Simulation summary

| crystal | symmetry | case | theory | atomic volume [Å^3/atom] | expt. |
|---|---|---|---|---|---|
| tetragonal BaC2 | I4/mmm | - | PBEsol | 22 | - |
| TaSi3C2Ge2 | P3m1 | - | MACE-MPA-0 (machine-learned potential) | 15 | - |
| CoMnP | P-62m | -0.75% uniaxial strain along [1-100] | PBEsol | 11 | unstrained CoMnP (Pnma): volume 11.64 Å³/atom (diffraction) |
| Fe7Co | C2/m | - | EAM (force field) | 12 | - |
| In3PAs2 | P3m1 | - | PBE | 28 | - |
| B2 MnNi | Pm-3m | - | PBE | 12 | volume 13.23 Å³/atom (diffraction) |
| trigonal Se | P3_221 | - | r2SCAN+D3(BJ) | 27 | volume 27.26 Å³/atom (diffraction) |
| Ca2MnVO6 | P4/mmm | - | PET-OMat-S (machine-learned potential) | 11 | - |